Computed values

When trigonal Ga2Mg2S2Se3 (P-3m1) is calculated with r2SCAN+D3(BJ), the lattice constant a is 3.813 Å, the lattice constant c is 15.65 Å, the ρ_calc is 4.122 g/cc, the average nearest-neighbour interatomic distance is 2.386 Å and the average layer-to-layer distance is 15.65 Å. We ran r2SCAN meta-GGA on monoclinic AuAsTe (C2/m) and found that its lattice constant a is 12.33 Å, its unit-cell parameter b is 6.017 Å, its lattice constant c is 4.101 Å, its ρ_calc is 8.949 g/cc, its average nearest-neighbour interatomic distance is 2.569 Å and its conventional unit cell angle β is 103.0 degrees. When cubic SnAuAg (F-43m) is calculated with r2SCAN meta-GGA, the lattice constant a is 6.448 Å, the ρ_calc is 10.49 g/cc, the average nearest-neighbour interatomic distance is 2.792 Å and the separation of the closest pair of atoms is 2.792 Å. When palladium-site zinc in tetragonal Ni6PdPt2 (P4_2/mnm) (1 out of 4) is calculated with r2SCAN meta-GGA, the lattice constant a is 7.701 Å, the lattice constant c is 3.699 Å, the mean distance between the dopant and its 12 nearest neighbours is 2.611 Å and the change in average atomic volume is -0.574 %. We ran r2SCAN meta-GGA on hafnium-site vanadium in trigonal HfCrAs2 (P-3m1) (1 out of 8) and found that its lattice constant a is 3.706 Å, its lattice constant c is 6.160 Å, its mean distance between the dopant and its 8 nearest neighbours is 2.765 Å and its change in average atomic volume is -0.923 %. When tetragonal SnNi2U2 (P4/mbm) is calculated with DFT (PBEsol), the lattice constant a is 6.665 Å and the lattice constant c is 4.031 Å. Measurements on it find a = 7.267, c = 3.691 Å (295 K, X-ray powder diffraction). We ran r2SCAN meta-GGA on rhodium-site platinum (12-fold site) in tetragonal Rh3YP (I4mm) (1 out of 15) and found that its lattice constant a is 3.971 Å, its lattice constant c is 10.40 Å, its mean distance between the dopant and its 2 nearest neighbours is 2.374 Å and its change in average atomic volume is 0.445 %. We ran r2SCAN meta-GGA on monoclinic Sc6PAs5 (C2/m) and found that its lattice constant a is 6.674 Å, its unit-cell parameter b is 11.56 Å, its lattice constant c is 6.672 Å, its ρ_calc is 4.621 g/cc, its average nearest-neighbour interatomic distance is 2.704 Å and its conventional unit cell angle β is 109.5 degrees. We ran DFT (PBEsol) on hexagonal Ir3TiCa2 (P6_3/mmc) and found that its lattice constant a is 5.551 Å and its lattice constant c is 7.965 Å. When tetragonal CsBrF (I4/mmm) is calculated with HSE06 hybrid DFT, the lattice constant a is 4.355 Å, the lattice constant c is 20.08 Å, the ρ_calc is 4.044 g/cc, the average nearest-neighbour interatomic distance is 2.595 Å and the mean nearest-neighbour (NN) distance of cesium for a coordination number of 5 is 3.058 Å. We ran r2SCAN meta-GGA on aluminum-site mercury in cubic AlIr7 (Fm-3m) (1 out of 4) and found that its lattice constant a is 7.701 Å, its mean distance between the dopant and its 12 nearest neighbours is 2.791 Å and its change in average atomic volume is 1.231 %. We ran r2SCAN meta-GGA on titanium-site magnesium (site 2 of 4) in monoclinic NbTi5C3 (C2/m) (1 out of 20) and found that its lattice constant a is 9.558 Å, its unit-cell parameter b is 7.096 Å, its lattice constant c is 7.853 Å, its mean distance between the dopant and its 3 nearest neighbours is 2.205 Å and its change in average atomic volume is 0.465 %. We ran r2SCAN meta-GGA on oxygen-site sulfur (next to 4 Cd) in tetragonal Cd4MgO5 (I-4) (1 out of 20) and found that its lattice constant a is 7.909 Å, its lattice constant c is 5.025 Å, its mean distance between the dopant and its 4 nearest neighbours is 2.491 Å and its change in average atomic volume is 1.981 %. We ran r2SCAN meta-GGA on boron-site carbon in a sheet of boron monoselenide (BSe) (1 out of 32) and found that its lattice constant a is 3.264 Å, its height difference Δz between the highest and lowest atoms is 3.527 Å, its average nearest-neighbor distance at the doped site is 1.591 Å and its per-atom area change ΔA/A0 is 0.123 %. When cadmium-site zinc (site 1 of 2) in monoclinic SnCd4Se5 (C2/m) (1 out of 12) is calculated with r2SCAN meta-GGA, the lattice constant a is 7.020 Å, the unit-cell parameter b is 4.050 Å, the lattice constant c is 16.68 Å, the mean distance between the dopant and its 6 nearest neighbours is 2.727 Å and the change in average atomic volume is -1.218 %. We ran r2SCAN meta-GGA on hafnium-site rhenium in rock-salt hafnium nitride (Fm-3m) (1 out of 16) and found that its lattice constant a is 4.512 Å, its mean distance between the dopant and its 6 nearest neighbours is 2.272 Å and its change in average atomic volume is -0.869 %.